Task: estimate the MACE-MPA-0 (machine-learned potential) result for Sr2Pt3Ag4 (Fmmm).
Answer: formation energy -0.45 eV atom⁻¹

Task: estimate the N12 result for cubic LiTaPtZn (F-43m, #216) (remark: doubtful).
Answer: ⟨ε∞⟩ 22.30 and n∞ (orientational average) 4.722

Task: estimate the PET-MAD-S 1.6+D3(BJ) (machine-learned potential) result for triclinic C6H11NO2 (P-1, #2) (uniaxial ε_[010] = +1.5%, ε⊥ = 0) (remark: doubtful: a label or description may not fit the structure that was computed).
Answer: uniaxial stress (+ tensile, − compressive) 0.294 GPa

Task: estimate the DFT (r2SCAN) result for monoclinic Na4K2I5Cl (C2/m, #12).
Answer: electron effective mass 0.33 mₑ

Q: What does PET-OMat-S (machine-learned potential) give for trigonal SnSi5 (P3m1, #156)?
A: The bulk modulus B is 74 GPa.

Task: estimate the PBEsol+D3 result for triclinic C28H12F4N4O2S2 (P-1, #2) (under an applied pressure of 2 GPa) (remark: doubtful: the gap is so narrow that the bands may be inverted).
Answer: hole effective mass (harmonic mean over directions) 1.299 mₑ

Task: estimate the PBEsol+D3 result for rhombohedral Cs2Rb2HgSb2 (R-3m, #166) (biaxially strained by -1% in the (0001) plane).
Answer: electron effective mass 0.27 mₑ

Task: estimate the MS0 result for orthorhombic Hf3Fe (Cmcm, #63).
Answer: formation energy -0.11 eV atom⁻¹

Q: What does DFT (PBEsol) give for Y2Ir2Co (Immm) (at 5 GPa)?
A: The magnetic moment is 0.20 Bohr magnetons per atom.

Task: estimate the PET-OMat-S (machine-learned potential) result for cubic In2Ge (Fm-3m, #225) (remark: without LO-TO splitting).
Answer: maximum zone-center phonon frequency (no LO-TO splitting) 98 cm^-1

Q: What does HSE06+D3(BJ) give for Ta2Sn2S7Se (P3m1)?
A: The atomic volume is 20.1 A^3/atom.

Task: estimate the hybrid DFT (HSE06) result for In3GaAs2Sb2 (Pmm2).
Answer: theoretical E_gap 0.18 eV

Task: estimate the DD-r2SCANH result for tetradymite-type Bi2Te2Se (R-3m, #166).
Answer: theoretical smallest direct gap 0.658 eV
Experimentally, it has a band gap of 0.3 eV (kawazulite, rhombohedral tetradymite-type, single crystal, 295 K, infrared reflectance with Kramers-Kronig analysis).

Task: estimate the DFT (PBEsol) result for cubic Ba2CrNbO6 (Fm-3m, #225) (remark: not the ground state).
Answer: MAE (positive for easy axis) 0.000 meV/atom, K_MCA (> 0 for an easy axis) 0.000 MJ/m³, orbital moment of the most magnetic element -0.036 μB, VRH Poisson's ratio 0.245, polycrystalline longitudinal sound velocity 6.867 km s⁻¹ and transverse elastic wave velocity in the polycrystal 3.992 km s⁻¹

Q: What does DFT-LDA give for tetragonal Zr4FeCu3 (P4/mmm, #123)?
A: The magnetic moment is 0.06 Bohr magnetons per atom.

Q: What does DFT (r2SCAN) give for tetragonal Pb4SnSe3Te2 (I4mm, #107)?
A: The electron effective mass is 0.30 mₑ.

Task: estimate the hybrid DFT (HSE06) result for hexagonal AuCoO2 (P63/mmc, #194) (uniaxial ε_[0001] = -2.25%, ε⊥ = 0) (remark: doubtful: two programs disagree under PBEsol).
Answer: smallest first-neighbour distance of gold 2.036 angstrom and longest Au–neighbour distance in the first coordination sphere 2.036 angstrom

Q: What does PET-OMat-S (machine-learned potential) give for orthorhombic Fe4Pt3Ni (Pmmm, #47)?
A: The formation energy is -0.20 eV atom⁻¹.

Task: estimate the HSE06+D3(BJ) result for triclinic C2H8ClNOGe (P-1, #2).
Answer: theoretical smallest direct gap 5.405 eV

Task: estimate the MACE-MPA-0 (machine-learned potential) result for TaMn4Au (F-43m).
Answer: polycrystalline longitudinal sound velocity 4.725 km s⁻¹, transverse elastic wave velocity in the polycrystal 2.478 km s⁻¹ and elastic Debye temperature θD 349.9 K

Q: What does DFT-LDA give for C4H8I4Sn (P-421c) (+1% biaxial strain in the (110) plane)?
A: The atomic volume is 17.3 A^3/atom.
As measured, unstrained C4H8I4Sn (P-421c) has a volume of 19.25 Å³/atom (298 K, diffraction).

Task: estimate the DFT (PBEsol) result for Fe2Pt7 (P-31m) (+1% uniaxial strain along [0001]).
Answer: atomic volume 14.5 A^3/atom

Task: estimate the MACE-MPA-0 (machine-learned potential) result for tetragonal CrSi2 (P4/mmm, #123) (remark: not the ground state).
Answer: arithmetic mean of the Voigt and Reuss shear moduli 46.48 GPa, Young's modulus E in the Hill approximation 123.8 GPa, single-crystal elastic constant C11 128.2 GPa, single-crystal elastic constant C12 96.73 GPa, single-crystal elastic constant C13 118.8 GPa and single-crystal elastic constant C33 276.1 GPa
Experimentally, CrSi2 (P6222) has a shear modulus of 147 GPa and a Young's modulus of 354.6 GPa.

Task: estimate the DFT (r2SCAN) result for tetragonal LuNb2Al4 (I4/mmm, #139) (biaxially strained by +2% in the (001) plane).
Answer: mean density of states in a window of roughly ±0.2 eV centred on EF 0.479 states/eV per atom, E(ε) − E(0) 11.76 meV/atom and mean biaxial stress (tension positive) 4.826 GPa

Q: What does SevenNet-l3i5 (machine-learned potential) give for trigonal NbWSi3C5 (P3m1, #156)?
A: The lowest ω_opt(Γ) (< 0 if imaginary) is 48.80 cm^-1.

Q: What does HSE12s give for Fe3Co2PdNi6 (Pmm2) (remark: doubtful: the cell isn't fully relaxed)?
A: The mean density of states in a window of roughly ±0.4 eV centred on EF is 0.333 states/eV per atom, the spin polarisation of the electronic states near the Fermi level is -32.62 % and the largest local spin magnetic moment μ_spin is 3.640 μB.

Q: What does DFT (r2SCAN) give for cubic Ni (Pm-3n, #223)?
A: The mean density of states in a window of roughly ±0.2 eV centred on EF is 1.984 states/eV per atom, the spin polarisation of the electronic states near the Fermi level is -86.41 % and the largest local spin magnetic moment μ_spin is 0.723 μB.
In experiments on Ni (Fm-3m), the ordered moment is 0.62 μB (for Ni, neutron scattering).

Task: estimate the AM05 result for trigonal BiCo2F9 (P321, #150).
Answer: magnetic moment 0.66 Bohr magnetons per atom

Q: What does DFT (r2SCAN) give for tetragonal Rh8CuNi (P4/mmm, #123) (under an applied pressure of 4 GPa)?
A: The theoretical E_gap is 0.00 eV.

Q: What does MACE-MPA-0 (machine-learned potential) give for cubic BaLu2O4 (Fd-3m, #227)?
A: The arithmetic mean of the Voigt and Reuss shear moduli is 33.04 GPa, the Young's modulus E in the Hill approximation is 89.75 GPa, the single-crystal elastic constant C11 is 132.0 GPa, the single-crystal elastic constant C12 is 92.05 GPa, the single-crystal elastic constant C44 is 46.33 GPa and the VRH Poisson's ratio is 0.358.

Q: What does v2-sregTM give for Hf4C2AsSe (P-6m2) (-0.75% biaxial strain in the (0001) plane)?
A: The mean density of states in a window of roughly ±0.2 eV centred on EF is 0.311 states/eV per atom.

Q: What does HSE06+D3 give for C8H6O2 (P21/c)?
A: The mass density is 1.354 g/cm3, the average nearest-neighbour interatomic distance is 1.148 angstrom, the unit-cell parameter a is 7.643 angstrom, the lattice parameter b is 5.182 angstrom, the unit-cell parameter c is 9.374 angstrom and the conventional unit-cell parameter β is 117.6 degrees.